The (100) surface of WMo2 (Fmmm) (4.7 Å film) was studied in r²SCAN, where its electron work function equals 3.99 eV.

Within GGA-PBE, a neutral Sb vacancy in Mo6GaSb (Pm-3) (32-atom cell, from the pure elements) is found to have a formation enthalpy of 1.87 eV.

The (11-20) face of SnSi₂Ge₃ (P3m1, No. 156) (8.1 Å film, hydrogen-capped) was studied in rev-vdW-DF2 (remark: doubtful: it includes the strain energy of another functional's geometry), where its excess energy per unit surface area vs. the bulk and free H₂ molecules equals 0.377 J m⁻².

Within PBE+D3(BJ), Se-site Bi (Bi_Se) in Mo₂S₃Se (P-3m1, No. 164) (1 in 6) is found to have a substitution energy of 2.00 eV.

Within PBEsol+SOC, the (110) face of B3 magnesium telluride (11.5 Å film) is found to have a VBM depth below vacuum of 5.61 eV.

The (010) face of Ge₂STe (Cm, No. 8) (17.9 Å film) was studied in HSE03 (remark: doubtful: the cells may differ in a second way, such as a distortion that only some of them made, so their differences needn't come from the stated change), where its calculated direct band gap equals 0.806 eV.

A two-dimensional (2D) nanosheet of Bi₃SbSe₂Te₄ (Pm, No. 6) (2 layers) was studied in PBE+D3(BJ), where its mean nearest-neighbour distance equals 2.991 Å, its out-of-plane distance between the outermost atoms equals 17.40 Å and its average interlayer distance d equals 9.956 Å.

As measured, bulk LaSi (Pnma) has a band gap of 0 eV (a metal, no gap). Within r²SCAN, the (010) surface of FeB-type LaSi (Pnma) (10.0 Å film) is found to have a calculated band-gap energy of 0.00 eV.

Ge-site Ga (Ga_Ge) (site 5 of 5) in SiGe₅N₈ (Pm, No. 6) (1 in 10) was studied in GGA-PBEsol (remark: doubtful), where its total spin magnetic moment of the cell equals 0.257 μ_B and its largest on-site spin moment equals 0.130 μ_B.

A sheet of MgCdICl3 was studied in GGA-PBEsol, where its VBM depth below vacuum equals 6.84 eV.

Within r²SCAN, the (100) face of zirconium titanate (C2/m, No. 12) (10.1 Å film) is found to have an electron affinity of 3.83 eV.

α-sodium aluminate was studied in r²SCAN, where its V/N equals 9.4 A^3/atom.

Within PET-MAD-S 1.6 (machine-learned potential), the (100) face of tetragonal germanium arsenide (5.6 Å film) is found to have a surface energy of 0.63 J m⁻².

The (100) surface of WMoC (I-4m2) (4.3 Å film) was studied in GGA-PBE, where its surface energy equals 2.19 J m⁻².

Mn substituting for Co (next to 6 Co, 1 Ge and 6 Si) in Co4GeSi3 (R3) (1 in 16) was studied in GGA-PBE (remark: doubtful: the moment doesn't fit the electron count, so bands are partly filled on this k-mesh), where its calculated E_LUMO − E_HOMO equals 0.000 eV.

Mn-site Ag (Ag_Mn) in NiAs-type manganese selenide (P6₃/mmc, No. 194) (1 in 18) was studied in GGA-PBE, where its lattice constant a equals 3.797 Å, its c lattice constant equals 6.191 Å, its average bond length at the dopant site (6 nearest neighbors) equals 2.780 Å and its ΔV/V (per-atom volumes) equals 0.724 %.